Simulation summary

Compound; Symmetry; Case; Method; Remark; Result; expt.
La2CrCoO6; R-3; -; HSE03; -; "hole mass (harmonic mean over directions) 2.562 m_e; highest zone-centre vibration of the computed cell 725.8 cm⁻¹; largest spin moment on one atom 3.172 μB"; -
Mg3Cd3Se2Te4; P3m1; -1% biaxial strain in the (0001) plane; GW (G0W0@r²SCAN); -; calculated smallest direct gap 2.002 eV; -
Ta2C; Fd-3m; -; DFT-r2SCAN; -; energy of formation -0.5 eV per atom; Ta2C (P-3m1): formation enthalpy = -197.5 kJ/mol, or -0.6823 eV/atom (298 K)
LiScSn2O6; R3; -; DFT-r2SCAN; -; "density 5.581 g/cm³; mean distance to the nearest neighbour 2.041 Å; lattice constant a 5.302 Å; lattice constant c 14.13 Å; mean distance from Sn to its 6 nearest neighbours 2.076 Å"; -
TiIr2Ga; Fm-3m; on the lattice of MnIr2Ga; DFT (LDA); -; "density of states within about 0.2 eV of the Fermi level 1.296 states/eV per atom; mean Fermi velocity 1.916 10⁵ m/s"; -
BiSeBr (bismuth selenobromide); P6_3mc; -; HSE06+D3; without LO-TO splitting; top optical phonon 192 cm⁻¹; BiSeBr (Pnma): highest zone-centre phonon = 180 cm⁻¹ (film, Raman)
YInSiGeO7; P1; -; SCAN; doubtful: it includes the strain energy of another functional's geometry; energy of mixing from YInGe2O7 and YInSi2O7 in the C2 structure 5.978 meV/atom; -
Sn2Ge3S2Te3; Cm; -; DFT-r2SCAN; -; energy of formation -0.2 eV per atom; -
GeSi6C; P3m1; +1.5% biaxial strain in the (0001) plane; PET-MAD-S 1.6 (machine-learned potential); without LO-TO splitting; top optical phonon 661 cm⁻¹; -
MnFeSi4; P4/mmm; -; optB86b-vdW+SOC; -; "density of states within about 0.4 eV of the Fermi level 0.539 states/eV per atom; largest spin moment on one atom 0.307 μB; largest orbital moment on one atom, in size 0.002 μB"; -
K4ZnSb2; R-3m; -2% biaxial strain in the (10-10) plane; vdW-DF-cx; -; "energy relative to the unstrained cell 3.622 meV/atom; mean in-plane stress, positive in tension -0.686 GPa"; -
CdZn3O4; P-4m2; -0.5% uniaxial strain along [001]; HLE17; -; calculated smallest direct gap 1.722 eV; CdZn3O4 (alloy, P63mc): band gap = 2.46 eV (film, near-band-edge luminescence)